Computed values

| formula | symmetry | system | method | result | measured |
|---|---|---|---|---|---|
| zinc-blende CdSe | F-43m | no spin | r2SCAN meta-GGA | mean atomic volume 28.8 Å³ per atom | CdSe (P63mc): volume 28.05 Å³/atom (diffraction) |
| cubic BaO<sub>3</sub>Sn | - | - | HSE06 hybrid DFT | calculated energy gap 2.64 eV | band gap 3.1 eV (perovskite) |
| (100) AgAu<sub>8</sub> surface | I4/mmm | - | r2SCAN meta-GGA | surface energy σ 1.02 J m-2 | - |
| (112) Ag<sub>4</sub>In<sub>3</sub> surface | I4/mmm | - | r2SCAN meta-GGA | surface energy σ 0.57 J m-2 | - |
| AgAuSc2O4 | P-3m1 | - | r2SCAN meta-GGA | static dielectric constant 12.9 | - |
| Ga<sub>3</sub>N<sub>4</sub>Y | Cm | - | r2SCAN+rVV10 | crystal density 5.70 g/cm3; energy relative to the most stable decomposition products 229 meV per atom; cohesive energy E<sub>c</sub> 4.89 eV/atom | - |
| Sc6Al2N | Fm-3m | - | r2SCAN meta-GGA | shear modulus 55 GPa; Young modulus 134 GPa | - |
| (01-12) Ca<sub>2</sub>Rh<sub>3</sub>Zn surface | R-3m | - | r2SCAN meta-GGA | surface energy σ 1.36 J m-2 | - |
| B<sub>2</sub>F<sub>2</sub>O<sub>3</sub>Sn | P31m | - | r2SCAN+rVV10 | calculated energy gap 5.00 eV | band gap 5.1 eV (powder, UV-vis reflectance) |
| tetragonal In₂CuAsS₂ | I-4m2, No. 119 | - | the study of doping limits (r2SCAN, against HSE06's band edges) | E<sub>CBM</sub> − E<sub>pin</sub> for n-type doping -0.59 eV; Fermi-level limit for hole doping, measured upward from the top of the valence band 0.33 eV; lower of the n-type and p-type doping limits -0.59 eV | - |
| AlMn<sub>6</sub>Si | P4/mmm | - | r2SCAN meta-GGA | bulk modulus B 126 GPa | - |
| Rb2MoSe4 | Pnma | - | r2SCAN+rVV10 | crystal density 4.23 g/cm3; energy relative to the most stable decomposition products -20 meV per atom; cohesive energy E<sub>c</sub> 3.62 eV/atom | - |
| LaN<sub>2</sub>Sr | C2/m | neutral N vacancy defect | r2SCAN meta-GGA | total magnetic moment change ΔM upon vacancy formation 1.02 μB | - |
| rutile GeO2 | P42/mnm | - | an optimally tuned hybrid with spin-orbit coupling | calculated energy gap 4.57 eV | band gap 4.68 eV (rutile) |
| GeMg<sub>2</sub>N<sub>4</sub>Sn | Pmn2<sub>1</sub> | Ne in an interstitial position | the study of a defect (r2SCAN, against HSE06's band edges) | defect formation energy (DFE) with E<sub>F</sub> at the center of the band gap, under defect-favoring growth conditions 2.62 eV; energy to form the interstitial from its elemental reservoir at a mid-gap Fermi level 2.62 eV | - |
| AlBCaO<sub>4</sub> | Ccc2 | - | HSE06 hybrid DFT | calculated smallest direct gap 6.64 eV | - |
| Ag<sub>2</sub>SSiTe<sub>3</sub>Zn | Cm | - | r2SCAN meta-GGA | calculated energy gap 0.50 eV | - |
| (001) FeGe<sub>4</sub>Mn<sub>3</sub>ScY surface | Pmm2 | - | r2SCAN meta-GGA | surface energy σ 1.22 J m-2 | - |
| F<sub>8</sub>Mn<sub>3</sub>Tl<sub>2</sub> | Cmmm | - | r2SCAN+U | net spin moment 0.00 μ_B/atom | - |
| AsCaPd | Pnma | - | r2SCAN meta-GGA | shear modulus 40 GPa; Young modulus 104 GPa | - |
| MgCd3Te4 | P-43m | - | HSEsol | calculated energy gap 1.92 eV | - |
| CaFe2O4-type In<sub>2</sub>O<sub>4</sub>Sr | - | Ti substitutional on Sr | the study of a defect in HSE06 (with r2SCAN's lattice and size correction) | HSE06 depth of the defect's deepest level from the nearer band edge 0.89 eV | - |
| tetragonal Sn₂Ni₂Sm(211) surface | P4/nmm, no. 129 | no spin | r2SCAN meta-GGA | work function Φ 4.05 eV | - |
| AgZn7Hf8F48 | P-1 | - | PBE0 | crystal density 4.63 g/cm3; energy relative to the most stable decomposition products 5 meV per atom | - |